FeSc(BO3)2 (R-3) by PBE => net spin moment 0.00 μB/atom
MnVO3(SO4) (P21) by r2SCAN+rVV10 => D_calc 3.04 g/cm^3
AgFeF4 (R-3) by r2SCAN => maximum local magnetic moment 4.00 Bohr magnetons, net magnetization 0.00 T, min(E_non-FM) − EFM -125 meV per magnetic atom
Cs2CuAlF6 (Fm-3m) by r2SCAN => D_calc 5.07 g/cm^3, E_coh 4.38 eV atom⁻¹
TlGdS2 (R-3m) by r2SCAN => maximum local magnetic moment 6.97 Bohr magnetons, net magnetization 0.00 T, min(E_non-FM) − EFM -3 meV per magnetic atom
molybdenum mononitride (R-3m) by r2SCAN => average volume per atom 10.0 Å3/atom [experiment: MoN (P63mc): volume = 10.01 Å³/atom (diffraction)]
Nb2N (P-3m1) by r2SCAN => D_calc 8.08 g/cm^3, E_coh 6.80 eV atom⁻¹, electronic density of states at the Fermi level N(EF) 0.398 per eV per atom [experiment: Nb2N (hexagonal, P63/mmc): density = 8.31 g/cm³ (theoretical (X-ray) density)]
KAg3Te2 (C2/m) by HSEsol => computed band gap Eg 0.86 eV
erbium arsenide (Fm-3m) by r2SCAN => average volume per atom 23.7 Å3/atom [experiment: volume = 23.54 Å³/atom (diffraction)]
FeTaV2O8 (P1) by r2SCAN+U => average volume per atom 10.5 Å3/atom
NbReTe (F-43m) by HSE06 => computed band gap Eg 0.58 eV
Li3CuMn2S4 (I-42m) by PBE => D_calc 2.94 g/cm^3, E_coh 3.71 eV atom⁻¹
Dy2NiB6 (P4/mbm) by PBE => E_form -0.56 eV atom⁻¹
CsBaFe2O3N (P-1) by r2SCAN => E_form -1.58 eV atom⁻¹
AlSbO3 (P-31c) by r2SCAN+rVV10 => shear modulus μ 35 GPa, Young modulus 86 GPa
GaSe2S4Cl3 (P-1) by r2SCAN+D4 => net spin moment 0.00 μB/atom
C3S2Cl4 (Cmcm) by r2SCAN+D4 => average volume per atom 22.6 Å3/atom
W3Mo2Te6Cl6 (Cm) by r2SCAN+rVV10 => D_calc 6.72 g/cm^3, E_hull (compound itself excluded from the hull) 25 meV per atom, E_coh 4.17 eV atom⁻¹
RbAu3Se2 (P63/mmc) by PBEsol, harmonic => PBEsol frequency of the lowest zone-center optical mode (imaginary given as negative) 3 cm^-1, PBEsol maximum zone-center phonon frequency without the nonanalytic term 254 cm^-1, PBEsol frequency of the softest cell-doubling mode (negative values denote imaginary modes) -7 cm^-1, GGA-PBEsol frequency of the leading phonon instability (negative, 0 if absent) -8 cm^-1, maximum phonon frequency (PBEsol) 254 cm^-1
dinickel silicide (I4/mcm) by r2SCAN => average volume per atom 11.1 Å3/atom [experiment: Ni2Si (P63/mmc): volume = 10.51 Å³/atom (diffraction)]
Li2MnAgP2 (P4/nmm) by r2SCAN => E_form -0.47 eV atom⁻¹
Ni2Be5N2 (Immm) by PBE => net spin moment 0.00 μB/atom
silver vanadium oxide (C2/m) by PBE => E_form -1.93 eV atom⁻¹
Si2O(BO3)2 (P-3) by r2SCAN => E_form -2.77 eV atom⁻¹
YFe2O4 (R-3m) by r2SCAN => D_calc 5.08 g/cm^3, E_hull (compound itself excluded from the hull) 65 meV per atom, E_coh 5.91 eV atom⁻¹, electronic density of states at the Fermi level N(EF) 0.16 per eV per atom
FeRh2Zn (Fm-3m), double counting: fixed, kelvin: 600 by PBEsol+DMFT at 600 K with a fixed double counting => magnetic-ion share of the DMFT DOS at the gap edge where that share is smaller (0 if gapless or if a wide band sets the gap) 0.0 %
nickel oxyhydroxide (P21/m) by r2SCAN+U => computed minimum vertical gap between the valence and conduction bands 0.18 eV
YWB4 (Cmmm) by PBE => average volume per atom 10.6 Å3/atom
MgSn2Cl6 (R3) by HSE06 => computed band gap Eg 4.59 eV
SrPdSi3 (I4mm) by r2SCAN => D_calc 4.97 g/cm^3, E_coh 4.51 eV atom⁻¹, electronic density of states at the Fermi level N(EF) 0.31 per eV per atom
Sr2ZnO2Br2 (P21/m) by HSEsol => computed band gap Eg 3.90 eV
YCuTe2 (P2/m) by r2SCAN => D_calc 6.03 g/cm^3, E_hull (compound itself excluded from the hull) 25 meV per atom, E_coh 4.20 eV atom⁻¹